We ran r²SCAN+D4 on C10H2F4O2S [P-1] (at 4 GPa) and found that its cell volume per atom is 9.8 A^3/atom. Experimentally, C10H2F4O2S (P-1) at ambient pressure has a volume of 11.88 Å³/atom (120 K, diffraction). We ran MS0 on SrFe<sub>2</sub>Se<sub>6</sub> [P-31m, #162] (at 1 GPa) and found that its cell volume per atom is 23.2 A^3/atom. When Hf<sub>3</sub>TaBi<sub>2</sub>As<sub>2</sub> [P3m1, #156] is calculated with PET-OMAD-S (machine-learned potential), the cell volume per atom is 21.5 A^3/atom. When Rh<sub>4</sub>CoAl<sub>5</sub> [P4/mmm, #123] is calculated with SevenNet-0 (machine-learned potential), the cell volume per atom is 13.2 A^3/atom.